First-principles data

SnGe4Si7 in P3m1, biaxially strained by +3% in the (0001) plane, cell otherwise fixed by GFN1-xTB (tight binding) => theoretical smallest direct gap 0.173 eV
Cs2K2Mg4Sb3As in I4mm by HSE06 => theoretical smallest direct gap 1.664 eV, hole mass (harmonic mean over directions) 0.518 m_e, shear modulus (Hill average) 12.26 GPa, Young's modulus (Hill average) 30.11 GPa, elastic constant C11 51.01 GPa, elastic constant C12 8.32 GPa
SnPt2Se6 (tin platinum selenide) in C2/m, uniaxially strained by +0.5% along [010] by HSE06+D3(BJ) => theoretical smallest direct gap 1.535 eV
AsCl5 in C2/m, P = 2 GPa by evGW0@r2SCAN => theoretical smallest direct gap 3.361 eV
Rb2MgCdF6 (rubidium magnesium cadmium fluoride) in Fm-3m, +1% equibiaxial strain in (001) by r2SCANh => theoretical smallest direct gap 6.857 eV
y-Y2Si2O7, -2% equibiaxial strain in (001) by r2SCAN => theoretical smallest direct gap 6.093 eV
SrAsH in R3m by HSE06 => theoretical smallest direct gap 2.448 eV, hole mass (harmonic mean over directions) 0.273 m_e, median energy of the optical transitions 5.311 eV
Bi4As4Se8TeS3 in Pm by r2SCAN0 => theoretical smallest direct gap 1.195 eV
BaPtO3 (barium platinum oxide) in P6_3/mmc by vdW-DF3-opt2 => theoretical smallest direct gap 1.903 eV
CaCuO2 (calcium copper oxide) in Cmmm, +3% equibiaxial strain in (010) by HISS (remark: doubtful) => theoretical smallest direct gap 0.453 eV
CdHg2Zn2S5 (cadmium mercury zinc sulfide) in R3m, P = 2 GPa by HSE06 => theoretical smallest direct gap 1.306 eV, hole mass (harmonic mean over directions) 0.378 m_e
Na3ScF6 (sodium scandium fluoride) in Fm-3m by r2SCAN => theoretical smallest direct gap 6.630 eV
Cu2ZnSnSe4 in I-42m, +4.5% shear strain between [110] and [001] by HSE06 => theoretical smallest direct gap 0.563 eV; vs observed: unstrained Cu2ZnSnSe4 (I-4): band gap = 1.05 eV (single crystal, electrolyte electroreflectance)
CS2 in Pa-3, P = 2 GPa by r2SCAN+D3(BJ) => theoretical smallest direct gap 3.188 eV
Li2ZnSnS4 (lithium zinc tin sulfide) in P-42c by SOGGA11-X => theoretical smallest direct gap 5.141 eV; vs observed: Li2ZnSnS4 (Pc): band gap = 2.87 eV (powder, diffuse reflectance)
NaZnI3 (sodium zinc iodide) in C2/m by GW (G0W0 from r2SCAN) => theoretical smallest direct gap 4.590 eV, median energy of the optical transitions 8.384 eV